First-principles data

Calculations on cubic Li17Zn15N16 (I-43m, #217) with DFT (r2SCAN) yield a formation energy per atom of -0.39 eV per atom. Calculations on TcSi7Se8S7F (P1) with r²SCAN+rVV10 yield a crystallographic density D_x of 3.26 g/cc and an energy of cohesion of 4.12 eV per atom. Experiment gives Tl (P63/mmc) a work function of 3.8 eV (photoelectric). With DFT (r2SCAN), we obtain for hexagonal Tl(0001) surface (P6_3/mmc, #194) a vacuum work function of 3.64 eV. With r²SCAN+rVV10, we obtain for tetragonal ordered RhIn0.5Ga0.5(102) surface (P4/mmm, #123) a vacuum work function of 4.87 eV. Calculations on orthorhombic KCN (Pmmn, #59) with DFT (r2SCAN) yield a shear elastic modulus of 6 GPa and a Young's modulus (Y) of 16 GPa. With r²SCAN+rVV10, we obtain for AuInTe2 (P-4m2) a crystallographic density D_x of 7.18 g/cc, an energy relative to competing phases of 46 meV/atom, an energy of cohesion of 3.10 eV per atom and a total DOS at the Fermi energy of 0.01 per eV per atom. Calculations on monoclinic Nb2O3 (C2/c, #15) with DFT (r2SCAN) yield a crystallographic density D_x of 6.87 g/cc, an energy relative to competing phases of 39 meV/atom, an energy of cohesion of 6.82 eV per atom and a total DOS at the Fermi energy of 0.22 per eV per atom. Calculations on monoclinic WBS4 (P2_1, #4) with r²SCAN+rVV10 yield a volume per atom of 19.5 Å³ per atom. Calculations on rhombohedral Ca4MgTe5(01-18) surface (R-3m, #166) with r²SCAN+rVV10 yield a γ_surf of 0.63 J/m^2. Calculations on monoclinic ordered Cs0.5K0.5Ca3SiAs (P2/m, #10) with DFT (r2SCAN) yield a shear elastic modulus of 15 GPa and a Young's modulus (Y) of 36 GPa. With r²SCAN+rVV10, we obtain for W2TeSe3 (Cmce) a magnetization M of 0.00 μ_B/atom. With DFT (r2SCAN), we obtain for monoclinic Ta2V2Sn2C3 (C2/m, #12) a crystallographic density D_x of 9.99 g/cc, an energy of cohesion of 6.51 eV per atom and a total DOS at the Fermi energy of 0.321 per eV per atom. Calculations on the (110) surface of InGa7As8 (F-43m) with HSE06, as a correction to r²SCAN+rVV10 yield an E_vac − E_VBM (HSE06) of 5.25 eV and an electron affinity χ calculated with HSE06 of 4.12 eV. Calculations on trigonal Ga8Se9 (P3m1, #156) with r²SCAN+rVV10 yield a crystallographic density D_x of 5.10 g/cc, an energy relative to competing phases of 24 meV/atom and an energy of cohesion of 3.50 eV per atom. Calculations on trigonal LiSr3YMg7N8 (P3m1, #156) with DFT (r2SCAN) yield a shear elastic modulus of 78 GPa and a Young's modulus (Y) of 188 GPa. In the lab, Bi4Te3 (R-3m) shows a volume of 34.22 Å³/atom (diffraction). With r²SCAN+D4, we obtain for pilsenite (Bi4Te3) a volume per atom of 35.0 Å³ per atom. With a fit to the RPA's screening (on r²SCAN's bands), we obtain for Ag4Hg3Sn2Se9 (P1) a screening wavenumber of 1.19 Å⁻¹. When CdF2 (Fm-3m) is measured, the smallest direct gap is 8.7 eV. With r²SCAN+rVV10, we obtain for cubic CdF2 a theoretical direct gap E_g^dir of 4.26 eV. With DFT (r2SCAN), we obtain for orthorhombic PbB2O4(010) surface (Ama2, #40) a γ_surf of 0.53 J/m^2. Calculations on tetragonal ZnBeSi2N4 (I-4, #82) with DFT (r2SCAN) yield a formation energy per atom of -1.13 eV per atom. Calculations on tetragonal Pb3O4 (P4_2/mbc, #135) with hybrid DFT (HSE06) yield a magnetization M of 0.00 μ_B/atom. With r²SCAN+rVV10, we obtain for rhombohedral GdCd7Zn8SbTe7Se8(10-11) surface (R3m, #160) (remark: perhaps lowered by a distortion) a γ_surf of 0.60 J/m^2. Calculations on orthorhombic ordered Co3Ga0.5Al0.5B3(010) surface (Cmcm, #63) (slab: large) with RPBE yield a DFT (RPBE) adsorption energy for C* of 2.44 eV, a DFT (RPBE) adsorption energy for O* of -0.93 eV and a difference in energy of adsorption (C minus O) at the GGA-RPBE level of 3.37 eV. With DFT (r2SCAN), we obtain for the (101) surface of LiSrCaMg2AlN4 (P2/m) a γ_surf of 0.93 J/m^2.